Calculated properties

Calculations on the (010) surface of Li2S [Pnma] (7.5 Å film) with rSCAN yield a valence band maximum below the vacuum level of 5.04 eV. Calculations on CaIrAl₄Si₂ (calcium iridium aluminum silicide) [P4/mmm] with optB88-vdW yield a density of electronic states g(E) within roughly 0.4 eV on either side of the Fermi level of 0.218 states/eV per atom. With DFT-r2SCAN, we obtain for Pb₄Sn₄S₂Te₅Se [P2/m] a calculated VBM–CBM gap of 0.18 eV. With HISS, we obtain for the (112̄0) face of Y₂InP (yttrium indium phosphide) [R3̄m] (7.7-Å-thick slab) a density of electronic states g(E) within roughly 0.2 eV on either side of the Fermi level of 0.407 states/eV per atom. Calculations on a neutral Pt vacancy (site 4 of 5) in Y2Pt8P [Cm] (33-atom cell) with DFT-PBEsol yield a density of electronic states g(E) within roughly 0.4 eV on either side of the Fermi level of 0.475 states/eV per atom. Calculations on intermetallic Ti₁₀Zn₈AlGa [I4/mmm] with DFT-r2SCAN yield a mean atomic volume of 15.3 A^3/atom. Calculations on the (11-20) surface of CsReF6 [R-3] (12.1 Å film) with DFT-r2SCAN yield a maximum local spin moment of 1.111 μB. Calculations on B₄PAs₂Sb(112̄0) surface [R3m] (3.4-Å-thick slab) with DFT-r2SCAN yield a valence band maximum below the vacuum level of 5.58 eV. Calculations on the (010) face of Hf₂MoPtSi₂ (hafnium molybdenum platinum silicide) [Pmc2₁] (15.4-Å-thick slab) with DFT-HSE06 yield an E_vac − E_F of 4.36 eV. Calculations on Br substituting for Cl in EuBi2O4Cl [P4/mmm] (1 in 4) with mBEEF (remark: doubtful: it includes the strain energy of another functional's geometry) yield a substitution energy of 0.39 eV. Calculations on the (100) face of In₂S₃ (indium sulfide) [P2₁/m] (12.4-Å-thick slab) with WC yield a calculated VBM–CBM gap of 1.03 eV. Experimentally, bulk In2S3 (I41/amd) has a band gap of 2.12 eV (powder, optical characterisation). Calculations on intermetallic PtIn₅(100) surface [P2₁/m] (8.3-Å-thick slab) with DFT-r2SCAN yield an avg. NN distance r_NN of 2.798 Å, a film thickness measured between the outermost atomic centers of 8.301 Å and a shortest interatomic contact of 2.647 Å. With DFT-HSE06, we obtain for intermetallic Au₂Bi₃(0001) surface [P6₃/mmc] (6.7-Å-thick slab) (remark: doubtful) a density of electronic states g(E) within roughly 0.2 eV on either side of the Fermi level of 0.736 states/eV per atom. Calculations on the (11-20) surface of ZrPtGe [P63mc] (6.4 Å film) with DFT-r2SCAN yield an E_vac − E_F of 4.37 eV. Calculations on I incorporated on the Se sublattice (next to 1 Rh and 2 Sb) in a sheet of RhSbSe₄ (1 out of 24) with DFT-HSE06 yield an E_vac − E_F of 5.15 eV. Calculations on B incorporated on the C sublattice (site 6 of 6) in HfNb₇Al₂C₆ (hafnium niobium aluminum carbide) [P3m1] (B doping level: 16.7%) with DFT-r2SCAN yield a density of electronic states g(E) within roughly 0.4 eV on either side of the Fermi level of 0.234 states/eV per atom.